{"compound": "low cristobalite (SiO2)", "method": "SCAN", "calculated Eg^dir [eV]": 6.177, "measured": "SiO2 (P42/mnm): optical gap 8.75 eV (single crystal, 290 K, optical absorption threshold)"}
{"compound": "TeAsI", "space_group": "No. 11", "system": "+2.4% biaxial strain in the (100) plane", "method": "HLE16", "remark": "doubtful", "me* [m0]": 0.47}
{"compound": "C10H6Se2", "space_group": "No. 2", "method": "PET-OMat-S (machine-learned potential)", "remark": "doubtful: it includes the strain energy of another functional's geometry", "formation energy from the elements [eV/atom]": 0.1}
{"compound": "Ta3Mo4", "space_group": "No. 160", "method": "EAM (force field)", "Debye temperature ΘD from the average sound velocity [K]": 352.8}
{"compound": "Ti3Te4", "space_group": "No. 148", "system": "-2% biaxial strain in the (0001) plane", "method": "r2SCAN meta-GGA", "atomic volume [Å^3/atom]": 28}
{"compound": "PdSiSe3", "space_group": "No. 12", "system": "-2% uniaxial strain along [100]", "method": "r²SCAN+rVV10", "longest Si–neighbour distance in the first coordination sphere [Å]": 2.306}
{"compound": "Nb2TaVGe2", "space_group": "No. 71", "method": "DFT (PBEsol)", "lowest zone-center optical phonon frequency (negative if imaginary) [cm^-1]": 96.51}
{"compound": "BaNbP2", "space_group": "No. 166", "method": "OFR2", "calculated Eg [eV]": 0.0}